DFT results

Q: What does WC give for NiPd2(110) surface [Immm] (10.8 Å film)?
A: The calculated band-gap energy is 0.0 eV.

Task: estimate the DFT-HSE06 result for NZnZr2 [R-3m].
Answer: calculated band-gap energy 0.0 eV

Task: estimate the DFT-HSE06 result for C2CrTa [P4/mmm].
Answer: calculated band-gap energy 0.0 eV

Task: estimate the DFT (LDA) result for Cl3IMoO [P1].
Answer: calculated band-gap energy 0.4 eV

Q: What does HSE03 give for CuGaY4Zn2(11-20) surface [R-3m] (12.4 Å film)?
A: The calculated band-gap energy is 0.0 eV.

Task: estimate the DFT-PBEsol result for the (11-20) surface of NaCeSe2 [R-3m] (12.7 Å film).
Answer: calculated band-gap energy 0.0 eV

Task: estimate the DFT-PBEsol result for a slab cut parallel to the (110) plane of CuInRhZr (about 9 Å thick, with Au for the outermost Cu).
Answer: calculated band-gap energy 0.0 eV

Task: estimate the DFT-HSE06 result for Nb2PdS2Se4 [C2/m].
Answer: calculated band-gap energy 0.0 eV

Q: What does optPBE-vdW give for SnYbZn(10-10) surface [P63mc] (11.9 Å film) (remark: 4f levels left out)?
A: The calculated band-gap energy is 0.0 eV.
As measured, bulk SnYbZn (P63mc) has a band gap of 0 eV (metallic, no gap).

Task: estimate the HISS result for a (010) film of YAlO3 (about 11 Å thick (on the ordered crystal's own axes), with Se for the outermost O).
Answer: calculated band-gap energy 2.2 eV

Task: estimate the DFT-HSE06 result for BaMgS2(100) surface [Pnma] (3.6 Å film).
Answer: calculated band-gap energy 3.3 eV

Task: estimate the r²SCAN+rVV10 result for arsenopyrite-type AsFeSe(010) surface (11.6 Å film) (remark: doubtful: the gap is so narrow that the bands may be crossed or inverted).
Answer: calculated band-gap energy 0.1 eV
As measured, bulk AsFeSe (P21/c) has a band gap of 0.6 eV (Arrhenius slope of resistivity).

Q: What does DFT (LDA) give for CoFe2MnNi6Pd6 [I4mm]?
A: The calculated band-gap energy is 0.0 eV.

Q: What does DFT-PBEsol give for Pb2U(100) surface [Cmmm] (6.7 Å film)?
A: The calculated band-gap energy is 0.0 eV.

Task: estimate the v2-sregTM result for GeS5Sc5(100) surface [C2/m] (11.0 Å film).
Answer: calculated band-gap energy 0.0 eV

Q: What does HSEsol give for the (010) surface of BaCuBiSe3 [P21/m] (8.3 Å film)?
A: The calculated band-gap energy is 1.8 eV.